| formula | symmetry | case | expt. | theory | remark | result |
|---|---|---|---|---|---|---|
| niobium gallium carbide MAX phase | - | - | - | SCAN | - | D(E) averaged from about 0.4 eV below to about 0.4 eV above EF 0.404 states/eV per atom |
| FeBr2 (iron(II) bromide) | - | freestanding sheet, two layers, turned 180°, Br over Br | - | rev-vdW-DF2 | - | lattice constant a 3.667 angstrom; mean nearest-neighbour (NN) spacing 2.601 angstrom; thickness excluding van der Waals radii 9.787 angstrom; vertical separation of the two layer centers 6.763 angstrom |
| PdRh | P4/mmm, #123 | 1 + 1 superlattice | - | DFT (PBE) | - | D(E) averaged from about 0.4 eV below to about 0.4 eV above EF 1.751 states/eV per atom; intraband plasma frequency ωp (isotropic average) 7.427 eV; ωp (basal plane) 7.414 eV; ħω_p,c 7.453 eV; (ρλ)_avg over directions 4.226 10⁻¹⁶ Ω m²; basal-plane resistivity scaling figure of merit (ρ0λ) 4.391 10⁻¹⁶ Ω m² |
| Ta2Ti2Si3Ge | Pmm2, #25 | 2 + 2 superlattice | - | DFT (PBEsol) | - | D(E) averaged from about 0.4 eV below to about 0.4 eV above EF 0.501 states/eV per atom |
| Pt3PdSi2Ge2 | P1 | 2 + 2 superlattice | - | PET-OMat-S (machine-learned potential) | - | enthalpy of formation -0.55 eV atom⁻¹ |
| Sc2GaN3 | Immm, #71 | - | - | DFT (PBEsol) | doubtful: it includes the strain energy of another functional's geometry | enthalpy of formation -1.39 eV atom⁻¹ |
| LiBiTiSnO6 | R3, #146 | 2 + 2 superlattice | - | DFT (PBEsol) | - | enthalpy of formation -2.05 eV atom⁻¹ |
| CsCaYTe3 | Cmcm, #63 | - | - | DFT (PBE) | - | volume per atom 42.2 Å³/atom |
| SnSiCS | - | sheet, two layers, parallel, Sn over Sn | - | HSE03 | doubtful | ionisation energy 3.60 eV |
| WMoSe4 | P-6m2, #187 | - | Mo0.5W0.5Se2 (monolayer, P63/mmc): optical gap 1.63 eV (monolayer, 12 K, photoluminescence) | HSE03 | - | calculated band gap Eg 1.13 eV |
| Pt2SeTe | - | freestanding sheet, two layers, parallel, Se over Pt | - | DFT-LDA | doubtful | work function φ 4.77 eV |
| ZrTaN2 | C2/m, #12 | - | - | r2SCAN meta-GGA | - | calculated band gap Eg 0.00 eV |
| YAuZn | I4mm, #107 | - | - | PW91 | - | volume per atom 20.9 Å³/atom |
| Co4NiPtCu2 | P2/m | 2 + 2 superlattice | - | DFT (PBEsol) | - | net spin moment 0.93 μB per atom |
| CsSnP | P6_3mc, #186 | - | - | r2SCAN meta-GGA | - | volume per atom 33.9 Å³/atom |
| In2Al2P2BiSb | Pc, #7 | 2 + 2 superlattice | - | DFT (PBEsol) | doubtful: it includes the strain energy of another functional's geometry | enthalpy of formation -0.06 eV atom⁻¹ |
| LaGe2 | P6/mmm | - | - | PET-OMAD-S (machine-learned potential) | - | volume per atom 23.4 Å³/atom |
| KLaHfSnO6 | P4/mmm | 2 + 2 superlattice | - | MACE-MPA-0+D3(BJ) (machine-learned potential) | - | enthalpy of formation -2.96 eV atom⁻¹ |
| RhNiCu | Imm2, #44 | - | - | PET-OMat-S (machine-learned potential) | - | compression modulus 187 GPa |
| Cu2TlInSe2S2 | C2 | 1 + 1 superlattice | - | PET-OMat-S (machine-learned potential) | - | enthalpy of formation -0.35 eV atom⁻¹ |
| HfSe2 (hafnium diselenide) | - | freestanding sheet, two layers, parallel, Se over Se | - | r2SCAN meta-GGA | - | ionisation energy 5.79 eV |
| Mn2CuCoSn2 | P-6m2, #187 | - | - | PET-OMat-S (machine-learned potential) | - | enthalpy of formation 0.04 eV atom⁻¹ |
| Hf2ZrTiO8 | P-4m2 | 2 + 2 superlattice | - | DFT (PBEsol) | - | volumetric mass density 8.147 g/cm^3; mean nearest-neighbour (NN) spacing 2.022 angstrom; lattice constant a 3.520 angstrom; c-axis lattice parameter 20.53 angstrom; average distance d_avg from Zr to the 4 nearest atoms 2.051 angstrom; average distance d_avg from Ti to the 4 nearest atoms 1.979 angstrom |
| ZrTiCl2F2 | P-3m1, #164 | 2 + 2 superlattice | - | DFT-LDA | - | volume per atom 20.0 Å³/atom |
| VTeSe | - | freestanding sheet, two layers, parallel, Se over a hollow | - | DFT (PBE) | - | largest on-site spin moment 0.865 μB |
| hcp cadmium | P6_3/mmc, #194 | - | volume 21.59 Å³/atom (diffraction) | r2SCAN+D3(BJ) | - | volume per atom 20.9 Å³/atom |
| SrLaPd4Ge4 | Pmmn, #59 | 2 + 2 superlattice | - | PET-OMat-S (machine-learned potential) | - | compression modulus 85 GPa |
| GeBiSbTe4 | - | freestanding sheet | - | HSE06 hybrid DFT | - | calculated band gap Eg 0.59 eV |
| NbWMo6 | Pmmm, #47 | 2 + 2 superlattice | - | DFT (PBE) | - | enthalpy of formation -0.05 eV atom⁻¹ |
| CuI (copper(I) iodide) | - | freestanding sheet, two layers, turned 180°, I over I | - | PBE+D3(BJ) | - | EA 2.82 eV |
| MgSiS3 | - | freestanding sheet | - | DFT-LDA | doubtful | work function φ 5.21 eV |
| BiSbSe3 | - | sheet | - | DFT-LDA | doubtful: it includes the strain energy of another functional's geometry | enthalpy of formation -0.25 eV atom⁻¹ |